Within HSE06, orthorhombic MgHg2Te2S (Cmc21) is found to have a theoretical least direct gap of 1.20 eV and a theoretical band gap with spin-orbit coupling of 1.03 eV.

Y2O2(O2) (C2/m) was studied in HSE06, where its theoretical least direct gap equals 5.90 eV.

tetragonal LaCuOSe (P4/nmm) was studied in HSE06, where its theoretical least direct gap equals 2.72 eV. In the lab, LaCuOSe (P4/nmm) shows a band gap of 2.8 eV (powder, diffuse reflectance absorption edge).

tetragonal Cu2BeGeTe4 (I-4) was studied in HSE06, where its theoretical least direct gap equals 1.03 eV and its theoretical band gap with spin-orbit coupling equals 0.47 eV.